Compound & Space group & Functional & Volume [Å3/atom] & measured \\
\hline
AgZn2GaSe4 & I-42m & HSE06+D3 & 23.0 & - \\
monoclinic Cu$_{32}$Cd$_{15}$CrO$_{64}$ & C2 & r²SCAN+U & 10.6 & - \\
tetragonal Si$_2$BAs & I$\bar{4}$2d & r2SCAN & 16.2 & - \\
BaPd3Ag2 & Cmmm & r2SCAN & 20.4 & - \\
orthorhombic Gd$_3$CuO$_6$ & Cmc2$_1$ & r2SCAN & 13.8 & - \\
monoclinic Sr$_7$CaNb$_{16}$O$_{32}$ & Cm & r²SCANh & 13.2 & - \\
ThRh4B4 & P42/nmc & r2SCAN & 12.1 & - \\
triclinic Ga$_{28}$Al$_3$SbO$_{48}$ & P1 & r²SCANh & 10.5 & - \\
orthorhombic U$_3$Fe$_2$Ge$_7$ & Cmmm & r2SCAN & 18.5 & volume = 18.02 Å³/atom (293 K, diffraction) \\
orthorhombic CaLaCu$_4$ & Imm2 & r2SCAN & 19.1 & - \\
monoclinic Ba$_3$Zn$_2$Al & C2/c & r2SCAN & 35.4 & - \\
Ti15NbS32 & R-3m & r²SCANh & 19.7 & - \\